Computed values

GLLB-SC run on HgZn3S4 (space group P3m1) finished: hole effective mass (harmonic mean over directions) = 0.529 m0
HSE06@PBE run on monoclinic Zn2As3I (space group C2/c), lattice fixed to that of Hg2As3I finished: theoretical band gap = 1.30 eV
PBE0 run on rhombohedral CrBr3 finished: theoretical band gap = 3.61 eV; vs experimental value: optical gap = 1.68 eV (4.2 K, optical absorption)
DFT-PBEsol run on tetragonal Co4NiSi10 (space group I4/mmm), -3% biaxial strain in (110), no Poisson relaxation finished: theoretical band gap = 0.00 eV